Computed values

When zincblende ZnS is calculated with PET-OMAD-S (machine-learned potential), the volume is 19 Å³ per atom. When it is measured, the volume is 19.78 Å³/atom (diffraction). We ran EAM (force field) on L10 AuCu in P4/mmm and found that its volume is 14 Å³ per atom. Measurements on AuCu (P4/mmm) find a volume of 14.39 Å³/atom (diffraction). When fcc Ir in Fm-3m (+3% biaxial strain in the (001) plane) is calculated with optB86b-vdW, the volume is 15 Å³ per atom. When unstrained Ir (Fm-3m) is measured, the volume is 14.15 Å³/atom (diffraction). When rocksalt CaO (at 4 GPa) is calculated with PBEsol, the volume is 13 Å³ per atom. Experimentally, CaO (Fm-3m) at ambient pressure has a volume of 13.95 Å³/atom (298 K, diffraction). We ran PBEsol on CaF2 in Fm-3m and found that its volume is 13 Å³ per atom. As measured, it has a volume of 13.59 Å³/atom (diffraction). When Ba2N in R-3m is calculated with PBE, the volume is 34 Å³ per atom. As measured, it has a volume of 35.03 Å³/atom (293 K, diffraction). We ran PET-OMAD-S (machine-learned potential) on rocksalt LiBr in Fm-3m (at 10 GPa) and found that its volume is 16 Å³ per atom. Experiment gives LiBr (Fm-3m) at ambient pressure a volume of 20.81 Å³/atom (diffraction). When Cu in Fm-3m (at 1.5 GPa) is calculated with PW91, the volume is 12 Å³ per atom. As measured, Cu (Fm-3m) at ambient pressure has a volume of 11.81 Å³/atom (diffraction).